With HSE06, we obtain for LuBiH2O2S2 [Pm] (on the lattice of YLuH2O2S2) (remark: doubtful) a hole mass (harmonic mean over directions) of 0.266 m_e.
With HSE06, we obtain for orthorhombic Cd3GeS3Te [Amm2] (-1.5% biaxial strain in the (001) plane) a computed smallest direct gap of 2.071 eV, a hole mass (harmonic mean over directions) of 0.603 m_e, an energy relative to the unstrained cell of 1.446 meV/atom and a mean in-plane stress, positive in tension of -0.785 GPa.
With PBEsol, we obtain for trigonal Sc4Sb2BiP [P-3m1] a density of states within about 0.2 eV of the Fermi level of 0.260 states/eV per atom, a shear modulus (Hill average) of 40.20 GPa, a Young's modulus (Hill average) of 102.8 GPa, an elastic constant C11 of 112.1 GPa, an elastic constant C12 of 50.56 GPa and an elastic constant C13 of 62.86 GPa.
Calculations on trigonal Au3AgIn2 [P3m1] with r2SCAN yield a density of states within about 0.2 eV of the Fermi level of 0.303 states/eV per atom.
Calculations on CH3N3O2Se [P-1] (at 2 GPa) with DSH yield a computed smallest direct gap of 7.010 eV.
With optB88-vdW, we obtain for orthorhombic LaFeIrSi2 [F222] (F222 order) a density of states within about 0.4 eV of the Fermi level of 0.529 states/eV per atom.
With HSE06+D3, we obtain for orthorhombic trifluorophosphine sulfide (PSF3) [Pmn2_1] (at 2 GPa) a longest distance from S to its first shell of neighbours of 1.856 Å and a change in volume of -16.12 %.
Calculations on 6R-TaSe2 [R3m] (-1% uniaxial strain along [11-20]) with rVV10 yield a volume of 23 Å³ per atom. As measured, unstrained TaSe2 (P63/mmc) has a volume of 21.58 Å³/atom (diffraction).
With r2SCAN, we obtain for alpha-Mg2V2O7 [P21/c] (-1% uniaxial strain along [010]) a volume of 12 Å³ per atom. Measurements on unstrained Mg2V2O7 (P21/c) find a volume of 11.74 Å³/atom (diffraction).
With WC, we obtain for tetragonal InAlPSb [P-4m2] a volume of 27 Å³ per atom.
With PET-OMat-S (machine-learned potential), we obtain for TiPdSi2 [Pmmm] a shear modulus (Hill average) of 29.34 GPa, a Young's modulus (Hill average) of 82.35 GPa, a Poisson's ratio (Hill average) of 0.404, a longitudinal speed of sound in a polycrystal of 5.446 km/s, a transverse speed of sound in a polycrystal of 2.189 km/s and an elastic Debye temperature of 304.3 K.
With PBEsol, we obtain for orthorhombic Zn3SSeTe [Imm2] (+3% uniaxial strain along [010], other dimensions held) an electron effective mass of 0.10 electron masses.
With HSE06, we obtain for tetragonal In3AlAs2Sb2 [P-4m2] a formation energy of -0.3 eV per atom.
Calculations on tetragonal Pd4Ag2ZnCd [P4/mmm] with PBEsol yield a computed band gap of 0.0 eV.
With optPBE-vdW, we obtain for monoclinic Ba4SnGeBi4 [Cm] (+2.4% biaxial strain in the (010) plane) a volume of 40 Å³ per atom.
Calculations on rhombohedral K2InBiI6 [R3] with PBEsol yield a bulk modulus of 14 GPa.
Calculations on rhombohedral Cd6S5Te [R3] with PBEsol yield a hole mass (harmonic mean over directions) of 0.308 m_e.
With PBEsol, we obtain for CuAl2-type dichromium boride (+2% biaxial strain in the (001) plane, other dimensions held) a density of states within about 0.2 eV of the Fermi level of 0.938 states/eV per atom, an energy relative to the unstrained cell of 16.24 meV/atom and a mean in-plane stress, positive in tension of 13.32 GPa.
With r2SCAN, we obtain for monoclinic Y3Al3Ta2O14 [C2] a density of 5.129 g/cm³, a mean distance to the nearest neighbour of 1.854 Å, a lattice constant a of 11.61 Å, a lattice constant b of 7.821 Å, a lattice constant c of 7.018 Å and a β of the conventional cell of 108.5 °.
With TM, we obtain for tetragonal HfRh [P4/mmm] a formation energy of -0.8 eV per atom. As measured, HfRh (phase not stated) has a formation enthalpy of -191.6 kJ/mol (standard enthalpy, calorimetry at 1400 K, high-temperature mixing calorimetry).
With MACE-MPA-0 (machine-learned potential), we obtain for orthorhombic sodium orthophosphate (Na3PO4) [Pnma] a formation energy of -2.3 eV per atom. In the lab, Na3PO4 (P-421c) shows a formation enthalpy of -457 kcal/mol (291 K).
Calculations on trigonal CdCu7O8 [P3m1] (-0.5% biaxial strain in the (0001) plane) with r2SCAN yield a lattice constant a of 3.148 Å, a lattice constant c of 21.77 Å, a density of 6.090 g/cm³, a mean distance to the nearest neighbour of 1.933 Å, a shortest distance from Cd to its first shell of neighbours of 2.161 Å and a longest distance from Cd to its first shell of neighbours of 2.183 Å.
Calculations on MgPb3TeS2Se [P1] (at 1.5 GPa) with HSE06 yield a longest distance from Te to its first shell of neighbours of 3.271 Å and a change in volume of -4.429 %.
Calculations on high-pressure clinoenstatite (magnesium metasilicate) [C2/c] (+2% biaxial strain in the (100) plane) with LDA yield a computed band gap of 4.6 eV. Experiment gives unstrained MgSiO3 (enstatite, Pbca) a band gap of 8.8 eV (300 K, normal-incidence specular reflectance).
Calculations on tetragonal Mn2Ir3Zn [P4/mmm] with vdW-DF-cx (remark: not the ground state) yield a density of states within about 0.2 eV of the Fermi level of 0.894 states/eV per atom, a spin polarisation near the Fermi level of 8.35 % and a largest spin moment on one atom of 0.689 μB.
With PBEsol, we obtain for orthorhombic Ni2Au2In3Sn [Pmm2] a formation energy of -0.2 eV per atom.
Calculations on tetragonal MgIn2Ga [I-4m2] with PBEsol yield a computed band gap of 0.0 eV.
Calculations on tetragonal UBiTe [P4/nmm] (+3% biaxial strain in the (001) plane) with r2SCAN yield a volume of 33 Å³ per atom.
With PBEsol, we obtain for Ba2Mg2AgAu3Zn2 [C2] a formation energy of -0.4 eV per atom.
Calculations on orthorhombic Sn2GeSi5 [Imm2] with PBEsol yield a bulk modulus of 71 GPa.
Calculations on rhombohedral LiIrSi2O6 [R3] with MACE-MPA-0 (machine-learned potential) yield a shear modulus (Hill average) of 61.19 GPa, a Young's modulus (Hill average) of 166.1 GPa, an elastic constant C11 of 348.7 GPa, an elastic constant C12 of 128.9 GPa, an elastic constant C13 of 111.3 GPa and an elastic constant C33 of 339.5 GPa.
With AM05, we obtain for K3RhO4 [I4/mmm] a density of states within about 0.2 eV of the Fermi level of 0.646 states/eV per atom, a spin polarisation near the Fermi level of 98.40 % and a largest spin moment on one atom of 0.902 μB.